compound; space group; system; theory; remark; result; measured
ordered ZnS0.8Te0.2; I-4m2, tetragonal; (100)-oriented surface, 5.8 Å film; LDA; -; EA 4.01 eV; -
Ca2K3SbO6; Fddd, orthorhombic; Sb(Ca) (q = 0), 24-atom cell, from the pure elements; PBE; doubtful: it includes the strain energy of another functional's geometry; energy of formation 5.58 eV; -
ordered Hf0.5Zr0.5Br4; P2, monoclinic; -; HSE06; -; calculated band gap 3.82 eV; -
RbCs3Br2I2; R-3m, rhombohedral; (10-10)-oriented surface, 7.4 Å film; PBE; doubtful: it includes the strain energy of another functional's geometry; surface energy 0.19 J m⁻²; -
In2Ga3AlAsP5; P1; -; PBE+D3; doubtful: it includes the strain energy of another functional's geometry; ΔH_mix relative to In2Ga3AlAs6 (C2) and In2Ga3AlP6 (C2) 3.725 meV/atom; -
GaZnPtSr; R3m, rhombohedral; -; PET-OMat-S (machine-learned potential); -; bulk modulus B 61 GPa; -
ScGaIn2O6; R3; -; PBE; -; "mass density 6.062 g/cm³; average distance from each atom to its closest neighbor 2.048 Å; lattice constant a 5.391 Å; c-axis length 14.38 Å; mean interatomic distance between scandium and its 6 nearest neighbouring atoms 2.148 Å; mean interatomic distance between gallium and its 6 nearest neighbouring atoms 2.052 Å"; -
ZrHfGe2O8; Pm, monoclinic; -; PBEsol; doubtful; harmonic mean of the directional hole effective masses 3.008 m_0; -
Nb2Ta3TiC3; Cm, monoclinic; -; PBEsol; -; near-Fermi-level density of states (DOS, window half-width ≈ 0.4 eV) 0.404 states/eV per atom; -
wurtzite CdSe; P63mc; (11-20) surface, 8.6 Å film; PBEsol; -; "average distance from each atom to its closest neighbor 2.587 Å; z_max − z_min of the slab's atomic positions 6.861 Å; minimum nearest-neighbour distance 2.566 Å"; -
FeGa3 (iron trigallide); P4_2/mnm, tetragonal; -; AM05; doubtful: it includes the strain energy of another functional's geometry; formation energy from the elements -0.25 eV/atom; formation enthalpy -99.2 kJ/mol (powder, 298 K, direct synthesis calorimetry)
ordered Ge0.75Si0.25; P3m1, trigonal; (11-20)-oriented surface, 12.0 Å film, hydrogen-capped; optB86b-vdW; doubtful: it includes the strain energy of another functional's geometry; surface formation energy with respect to the bulk and H2 molecules 0.482 J m⁻²; -
CoPt; -; (11-20) film, about 8 Å thick ({110} on the underlying cubic axes), with Fe for the outermost Co; optB88-vdW; -; electron work function 4.68 eV; -
Zn3CdMg2O6; R3, rhombohedral; -; r2SCAN; -; Debye characteristic temperature from elastic data 404.2 K; -
ZrPbBr6; P312, trigonal; free-standing 2D crystal, 2 layers; r2SCAN+D3(BJ); -; cleavage energy 0.16 J m⁻²; -
Cr2Nb2CN; P4mm, tetragonal; Co(Cr) (next to 1 N), 1 in 8; LDA; -; "near-Fermi-level density of states (DOS, window half-width ≈ 0.4 eV) 0.567 states/eV per atom; DOS spin polarization near EF -1.63 %; net spin magnetic moment per cell 0.900 μ_B; maximum local spin moment 0.532 μ_B"; -
IrNiSi2; Pmn21; -; r2SCAN; -; near-Fermi-level density of states (DOS, window half-width ≈ 0.2 eV) 0.160 states/eV per atom; -
MgP2Mo2O10; P1; neutral Mo vacancy (site 2 of 2), 30-atom cell; PBE; -; net spin magnetic moment per cell 2 μ_B; -
WO3; Pm-3m; neutral O vacancy, 32-atom cell; TPSS; doubtful: the moment doesn't fit the electron count, so bands are partly filled on this k-mesh; "net spin magnetic moment per cell 0.665 μ_B; maximum local spin moment 0.143 μ_B"; -
Al2GaSb3; I-4m2, tetragonal; Se(Sb) (next to 4 Al), 1 in 15; r2SCAN; -; "calculated largest gap near EF 0.936 eV; calculated energy gap between occupied and unoccupied states 0.000 eV"; -
AlBN2; P-4m2; Pb substituting for Al, 1 in 8; LDA; -; "net spin magnetic moment per cell 0.999 μ_B; maximum local spin moment 0.132 μ_B"; -
TaRbCs2O8; I-42m, tetragonal; -; MACE-MPA-0 (machine-learned potential); -; "G_VRH 14.30 GPa; E_VRH 37.57 GPa; elastic tensor component C11 60.53 GPa; elastic tensor component C12 17.41 GPa; elastic tensor component C13 22.90 GPa; elastic tensor component C33 54.42 GPa"; -
Al3PAs2; P3m1, trigonal; (11-20)-oriented surface, 4.0 Å film; PBE; -; IP 5.76 eV; -
Ti4La2LiNaO12; I4/mmm, tetragonal; -; PBEsol; doubtful; conduction-band effective mass 0.60 m_0; -
fcc rhodium metal; -; (111)-oriented surface, 4.4 Å film; rev-vdW-DF2; -; electron work function 5.44 eV; work function 5.6 eV ((111) face)
La2InScO6; R3; -; SevenNet-0 (machine-learned potential); doubtful: the cell and its end members may not have kept one structure; ΔH_mix relative to In3ScO6 (R3) and La3ScO6 (R3) -52.29 meV/atom; -
CuPt-ordered In0.5Al0.5P; R3m, rhombohedral; (11-20)-oriented surface, 4.0 Å film; PBEsol; -; IP 5.74 eV; -
monoclinic sodium hydroxide; P2_1/m, monoclinic; F(O), under +0.75% of biaxial strain in the (010) plane, 12.5% F; HSE06@PBE; -; "calculated energy gap between occupied and unoccupied states 2.669 eV; net spin magnetic moment per cell 1 μ_B; maximum local spin moment 0.172 μ_B"; -
SnHfO4; P-42_1m, tetragonal; -; r2SCAN; doubtful: it includes the strain energy of another functional's geometry; formation energy from the elements -2.88 eV/atom; -
ordered In0.5Ga0.5O; P3m1, trigonal; -; LDA; doubtful: it includes the strain energy of another functional's geometry; formation energy from the elements -1.51 eV/atom; -
VTa2C3; I4/mmm, tetragonal; (110)-oriented surface, 4.4 Å film; LDA; -; calculated band gap 0.00 eV; -
CuY; -; film with its surfaces parallel to the (110) planes, about 7 Å thick, with Gd for the outermost Y; PBE; doubtful; "near-Fermi-level density of states (DOS, window half-width ≈ 0.2 eV) 1.327 states/eV per atom; DOS spin polarization near EF -19.99 %"; -